According to DFT (PBE), Cu5 S4 Te2 Zn1 (space group P3m1) has an a-axis lattice constant of 3.849 angstrom and a c lattice constant of 19.69 angstrom.
At the PBE+D3(BJ) level, Ni11Ge2Te4 (space group P4mm) shows an a-axis lattice constant of 3.665 angstrom and a c lattice constant of 18.78 angstrom.
According to DFT (PBEsol), Cu2Sb-type manganese aluminum germanide has an a-axis lattice constant of 3.849 angstrom, a c lattice constant of 5.825 angstrom, a density of 5.949 g/cc, a mean nearest-neighbour (NN) spacing of 2.506 angstrom and a closest atom–atom distance of 2.499 angstrom. Measurements on MnAlGe (P4/nmm) find a = 3.914 Å and a density of 5.65 g/cm³ (tetragonal).
At the PBE+D3(BJ) level, Si substituting for Ga (site 1 of 4) in Ga4 S1 Se3 (space group P3m1) (1 in 16) shows an a-axis lattice constant of 3.741 angstrom, a c lattice constant of 15.77 angstrom, a mean dopant-site bond length (CN = 4) of 2.392 angstrom and a volume change per atom of -0.781 %.
According to DFT (PBE), H substituting for O in rutile SnO2 (space group P42/mnm) (1 in 16) has an a-axis lattice constant of 4.863 angstrom, a c lattice constant of 3.272 angstrom, a mean dopant-site bond length (CN = 3) of 2.178 angstrom and a volume change per atom of 2.223 %.
At the DFT (PBE) level, Bi substituting for Mg in Ge1 Mg4 Si1 (space group P4/mmm) (1 in 16) shows an a-axis lattice constant of 4.558 angstrom, a c lattice constant of 6.458 angstrom, a mean dopant-site bond length (CN = 4) of 2.896 angstrom and a volume change per atom of 3.052 %.
At the DFT (PBEsol) level, alpha-sodium aluminate shows an a-axis lattice constant of 2.873 angstrom and a c lattice constant of 15.90 angstrom. Measurements on it find a = 2.868, c = 15.88 Å (α-NaFeO2 type).
According to DFT (PBEsol), Se substituting for As (next to 2 Al and 2 Ga) in Al1 As2 Ga1 (space group I-4m2) (1 in 16) has an a-axis lattice constant of 8.083 angstrom, a c lattice constant of 11.33 angstrom, a mean dopant-site bond length (CN = 4) of 2.562 angstrom and a volume change per atom of 0.543 %.